TiGeO4 [Cmmm], +0.5% biaxial strain in the (010) plane
functional: DFT (PBE)
calculated E_gap: 1.28 eV

SnAl2GeO6 [R3], +2.4% biaxial strain in the (0001) plane
functional: DFT (PBEsol)
conduction-band effective mass: 0.72 m_e

orthorhombic TiNbCu4Al2 [Pmm2]
functional: DFT (PBE)
DOS within ~0.2 eV of EF: 0.729 states/eV per atom

In8Te4Se3S, sheet
functional: DFT (PBE)
conduction-band effective mass: 0.19 m_e

B4 MgS
functional: DFT (PBEsol)
volume: 22.5 Å^3/atom
experiment: MgS (Fm-3m): volume 17.61 Å³/atom (diffraction)

HfGeO4 [P-4m2]
functional: DFT (PBE)
volume: 10.8 Å^3/atom
experiment: HfGeO4 (I41/a): volume 10.34 Å³/atom (diffraction)

tetragonal Li2TaVO6 [P4/m]
functional: DFT (PBE)
volume: 10.7 Å^3/atom

rock-salt TiN [Fm-3m], -1.5% biaxial strain in the (001) plane
functional: GFN1-xTB (tight binding)
remark: without LO-TO splitting
maximum zone-center phonon frequency (no LO-TO splitting): 323 cm^-1

orthorhombic Pb3ZrTi2O9 [Pmm2]
functional: DFT (PBE)
volume: 14.4 Å^3/atom

tetragonal LaBiAl2O6 [I-42m], +2.4% biaxial strain in the (001) plane
functional: MACE-MPA-0 (machine-learned potential)
energy relative to the unstrained structure: 10.32 meV/atom
⟨σ∥⟩ (tension positive): 5.914 GPa

tetragonal Cs2CuSbBr6 [P4/mmm]
functional: DFT (PBEsol)
remark: doubtful
DOS within ~0.2 eV of EF: 0.182 states/eV per atom

orthorhombic Sr2Cu3InO7 [Pmmm], at 2 GPa
functional: DFT (PBE)
volume: 12.5 Å^3/atom

alpha-Cr
functional: RPBE
DOS within ~0.2 eV of EF: 0.670 states/eV per atom
average band velocity magnitude at EF: 5.396 10⁵ m/s

orthorhombic TiMoSi2 [Pmm2], -1.5% biaxial strain in the (001) plane
functional: DFT-LDA
calculated E_gap: 0.00 eV

trigonal LuCuNCl [P3m1]
functional: PET-OMat-S (machine-learned potential)
volume: 17.6 Å^3/atom

monoclinic ordered In0.5Ga0.5AlO3 [Cm], +1% biaxial strain in the (001) plane, other dimensions held
functional: DFT (PBE)
average nearest-neighbour interatomic distance: 1.879 angstrom
minimum distance from Ga to its nearest neighbors: 1.939 angstrom
distance from Ga to its farthest first-shell neighbor: 2.147 angstrom

monoclinic ordered SnS1.25Se0.5Te0.25 [Cm], +0.75% biaxial strain in the (001) plane
functional: DFT (PBEsol)
DOS within ~0.4 eV of EF: 0.125 states/eV per atom
energy relative to the unstrained structure: 0.702 meV/atom
⟨σ∥⟩ (tension positive): 0.643 GPa

orthorhombic CuGaSSe [Pmm2], +1% biaxial strain in the (001) plane
functional: PET-OMAD-S+D3(BJ) (machine-learned potential)
volume: 19.3 Å^3/atom

CuAu-ordered GaAs0.5Sb0.5 [P-4m2], +2.4% biaxial strain in the (001) plane
functional: DFT (PBEsol)
remark: without LO-TO splitting
maximum zone-center phonon frequency (no LO-TO splitting): 237 cm^-1

cubic Fe3Si [Fm-3m]
functional: DFT (PBEsol)
unit-cell parameter a: 5.532 angstrom
ρ_calc: 7.674 g/cm³
average nearest-neighbour interatomic distance: 2.396 angstrom
experiment: a = 5.65 Å (D0_3, powder XRD), density 7.191 g/cm³ (single crystal, 293 K)

Si2GeN4 [P21/m]
functional: HSE06@PBE
calculated direct band gap: 5.384 eV

ordered WS0.5Se1.5, two-dimensional crystal
functional: DFT (PBE)
remark: doubtful
conduction band minimum below the vacuum level: 3.25 eV

rhombohedral LiAsSe2 [R-3m]
functional: r2SCAN meta-GGA
conduction-band effective mass: 0.18 m_e

cubic CaSbO3 [Pm-3m], on the lattice of SrSbO3
functional: DFT (PBEsol)
DOS within ~0.2 eV of EF: 0.141 states/eV per atom

trigonal ordered WSe1.5Te0.5 [P3m1]
functional: vdW-DF-cx
calculated direct band gap: 1.093 eV

monoclinic Cd2ZnS3 [C2], -1% biaxial strain in the (001) plane
functional: DFT (PBE)
reciprocal of the direction-averaged inverse hole effective mass: 0.344 m_e

tetragonal PbSiGe2 [P-4m2], on the lattice of SnSiGe2
functional: DFT (PBE)
elastic stiffness c44: 37.30 GPa

monoclinic Li2P3 [C2/m]
functional: GW (G0W0@PBE)
calculated direct band gap: 1.433 eV

SnSSe [P63mc]
functional: r2SCAN+D3(BJ)
volume: 24.5 Å^3/atom

BiI2 [I4/mmm]
functional: vdW-DF-cx
volume: 33.1 Å^3/atom

trigonal VSnS2Se2 [P3m1]
functional: r2SCAN+D3(BJ)
volume: 22.0 Å^3/atom

tetragonal ScInGaN3 [I4mm]
functional: DFT (PBE)
unit-cell parameter a: 3.220 angstrom
cell parameter along the c axis: 13.38 angstrom
ρ_calc: 6.501 g/cm³
average nearest-neighbour interatomic distance: 2.134 angstrom